Calculated properties

Q: What does PET-OMAD-S (machine-learned potential) give for GaAlN2 [R3m, no. 160]?
A: The stiffness matrix element C44 is 36.16 GPa.

Q: What does r²SCAN give for TaW5CN5 [P3m1, no. 156]?
A: The mean atomic volume is 10.7 Å³/atom.

Experiment gives MgGeO3 (Pbca) an optical gap of 5.68 eV (polycrystal, 295 K, diffuse reflectance).
Q: What does HSE06@PBE give for MgGeO3 [R32, no. 155]?
A: The calculated minimum direct band gap is 4.951 eV.

Task: estimate the HSE06@PBE result for Ga3AlP3As [Cm, no. 8].
Answer: calculated electronic band gap 2.16 eV

Q: What does MACE-MPA-0 (machine-learned potential) give for Y2InGaO6 [P-6m2, no. 187] (ε_biax = +1% in the (0001) plane)?
A: The energy difference ΔE with respect to the unstrained lattice is 1.556 meV/atom and the ⟨σ∥⟩ (tension positive) is 1.779 GPa.

Q: What does r²SCAN give for Sc3Y2Al3N8 [Cm, no. 8]?
A: The shortest N–neighbor distance in the first coordination shell is 1.927 Å and the longest N bond length in the first coordination shell is 2.402 Å.

Q: What does PBEsol give for PbFCl-type ZrOS (ε_[110] = +2%, uniaxial)?
A: The average Poisson strain is -0.502 %.

Q: What does WC give for Ta2W3CrC6 [Cm, no. 8] (remark: doubtful: it includes the strain energy of another functional's geometry)?
A: The ΔHf is -0.22 eV per atom.

Task: estimate the PBEsol result for MgZn3S2Se2 [P3m1, no. 156].
Answer: effective mass of electrons 0.15 mₑ

Task: estimate the PET-OMAD-S (machine-learned potential) result for half-Heusler MgCuBi [F-43m] (+2.25% biaxial strain in the (110) plane, other dimensions held).
Answer: softest optical mode frequency at q = 0 (negative if unstable) 121.9 cm⁻¹

Task: estimate the PBE result for Cu2TaNbO6 [R3, no. 146].
Answer: effective mass of electrons 0.57 mₑ

Task: estimate the PBE result for InGa3As2Sb2 [Amm2, no. 38] (ε_biax = +3% in the (010) plane).
Answer: mean atomic volume 29.6 Å³/atom

Q: What does r²SCAN give for CoCu [R-3m] (remark: doubtful: it includes the strain energy of another functional's geometry)?
A: The ΔHf is 0.11 eV per atom.

Q: What does PBEsol give for La2NiSnO6 [P4/mmm, no. 123]?
A: The net magnetic moment μ is 0.07 μ_B/atom.

Q: What does PBEsol give for MgAl3 [Cmmm, no. 65]?
A: The longest Mg bond length in the first coordination shell is 2.955 Å.

Q: What does PET-OMat-S (machine-learned potential) give for Sr3ZnFe2O6 [P4/mmm, no. 123]?
A: The softest optical mode frequency at q = 0 (negative if unstable) is -50.64 cm⁻¹.

Q: What does PBEsol give for ReNi4 [I4/m, no. 87]?
A: The ΔHf is -0.08 eV per atom.

Q: What does PBE give for In3GaAs2Sb2 [P-4m2] (+1.5% biaxial strain in the (001) plane)?
A: The a-axis length is 4.531 Å, the unit-cell parameter c is 12.41 Å, the density ρ is 5.264 g/cm³, the nearest-neighbor distance averaged over all atoms is 2.714 Å, the shortest As–neighbor distance in the first coordination shell is 2.711 Å and the longest As bond length in the first coordination shell is 2.713 Å.

Q: What does PBE give for PbCdS2 [Cm, no. 8] (remark: doubtful: it includes the strain energy of another functional's geometry)?
A: The ΔHf is -0.50 eV per atom.

Q: What does SevenNet-0 (machine-learned potential) give for Cu2PtNi [P3m1, no. 156]?
A: The ΔHf is 0.00 eV per atom.

Task: estimate the PBEsol0 result for SnSi2C3 [P3m1, no. 156].
Answer: calculated minimum direct band gap 3.415 eV

Task: estimate the PBEsol result for NbW3 [P4/mmm, no. 123] (+3% [100]/[001] shear strain).
Answer: calculated electronic band gap 0.00 eV

Task: estimate the PET-MAD-S 1.6 (machine-learned potential) result for InGa2NSb2 [I-4m2, no. 119].
Answer: mean atomic volume 23.5 Å³/atom

Task: estimate the PBE result for IrPt3Ni4Si8 [Pm] (-0.8% uniaxial strain along [100]).
Answer: calculated electronic band gap 0.00 eV